formula	symmetry	system	theory	remark	result	observed
Ti$_{2}$InC MAX phase	-	-	r²SCAN	-	density of states within about 0.2 eV of the Fermi level 0.285 states/eV per atom	-
zincblende aluminium phosphide	-	-	PBEsol+D3	-	highest zone-centre vibration of the computed cell 448.9 cm⁻¹	-
orthorhombic germanium(II) sulfide	-	-	LDA	-	computed smallest direct gap 1.051 eV	smallest direct gap = 1.59 eV (single crystal, 295 K, photoreflectance)
HfSnSi$_{2}$O$_{8}$	I-4m2	neutral antisite Si on the Sn sublattice, relative to the pure elements, supercell of 48 atoms	PBE	doubtful	defect formation energy -0.24 eV	-